Calculated properties

When Zr8VSn2 in Immm is calculated with r2SCAN, the mean Bader charge (Zr) is 0.53 e, the mean Bader charge (V) is -0.84 e and the mean Bader charge (Sn) is -1.69 e.

When CaY3S4 in I4/mmm, no. 139 is calculated with r2SCAN (remark: metallic, and in good metals electrons carry most of the heat), the bulk over shear modulus is 1.69, the longitudinal sound speed is 6.19 km/s, the transverse sound speed is 3.56 km/s, the mean sound speed is 3.96 km/s, the Debye temperature is 424 K and the minimum lattice thermal conductivity is 0.96 W/(m K).

We ran r2SCAN+U on Rb3Ca2PuO6 in C2/m, no. 12 and found that its volume is 17.1 Å³/atom.

We ran r2SCAN on Mg2Zr2Zn15 in R-3m, no. 166 and found that its field gradient Vzz (Mg) is -0.16 ×10²¹ V/m², its field gradient's asymmetry (Mg) is 0.00, its quadrupole coupling size (Mg) is 0.760 MHz, its highest NQR line (Mg) is 0.228 MHz, its field gradient Vzz (Zr) is 0.99 ×10²¹ V/m² and its field gradient's asymmetry (Zr) is 0.00.

When RbGa3(SeO3)2F6 in P6_3mc, no. 186 is calculated with r2SCAN, the gap slope with pressure is -14.9 meV/GPa, the calculated gap slope with log volume is 0.50 eV, the calculated least direct gap slope with log volume is -1.08 eV and the hydrostatic bulk modulus is 33.8 GPa.

We ran r2SCAN on Sr2RuPtIn4 in Amm2, no. 38 and found that its mean Bader charge (Sr) is 1.35 e, its mean Bader charge (Ru) is -1.10 e, its mean Bader charge (Pt) is -1.48 e and its mean Bader charge (In) is -0.03 e.

We ran r2SCAN on Ca6Bi2ON in Fm-3m, no. 225 and found that its plasma frequency is 2.79 eV, its rms Fermi velocity is 5.42 ×10⁵ m/s and its resistivity times mean free path is 34.9 ×10⁻¹⁶ Ω m².

We ran r2SCAN+rVV10 on ZrTeSe4 in C2/m, no. 12 and found that its electron mass (along b) is 0.15 m_e, its electron mass (at 13° from the normal to the ab plane) is 0.18 m_e and its electron mass (at 13° from a) is 0.77 m_e.

We ran r2SCAN+rVV10 on Cs2Pt3US6 in Fmmm, no. 69 and found that its other spins edge below the valence band top is 0.70 eV and its other spins edge above the conduction band bottom is 0.61 eV.

We ran r2SCAN+rVV10 on RbPuSnS3 in P2_1/m, no. 11 and found that its net moment is 0.83 μB/atom.

We ran r2SCAN+rVV10 on CeAgSb2 in P4/nmm, no. 129 and found that its volume is 25.6 Å³/atom. When it is measured, the volume is 25.53 Å³/atom (diffraction).

We ran r2SCAN+rVV10 on C4H12AgNSe5 in Cc, no. 9 and found that its hole mass (along c) is 1.1 m_e, its hole mass (along b) is 36 m_e and its hole mass (normal to the bc plane) is 38 m_e.

When NbW3 in P4/mmm, no. 123 is calculated with r2SCAN, the electrons per atom (filled shells, Nb 4d) is 4.3, the band centre from the Fermi level (filled shells, Nb 4d) is -2.54 eV, the electrons per atom (filled shells, W 5d) is 4.9 and the band centre from the Fermi level (filled shells, W 5d) is -2.62 eV.

When C13H14O7 in C2/c is calculated with r2SCAN with spin–orbit coupling, the valence spin splitting is 0.00 meV, the valence spin splitting coefficient α is 0.00 eV Å, the conduction spin splitting is 0.00 meV and the conduction spin splitting coefficient α is 0.00 eV Å.

When FrTiVF6 in Imma, no. 74 is calculated with r2SCAN+U, the electrons per atom (filled shells, Ti 3d) is 2.0, the band centre from the valence band top (filled shells, Ti 3d) is -4.73 eV, the electrons per atom (filled shells, V 3d) is 3.4, the band centre from the valence band top (filled shells, V 3d) is -1.10 eV, the electrons per atom (filled shells, F 2p) is 5.7 and the band centre from the valence band top (filled shells, F 2p) is -6.88 eV.

We ran r2SCAN on La3IrPt2Ga3 in P-62m, no. 189 and found that its states at Fermi level with spin-orbit coupling is 0.54 per eV per atom.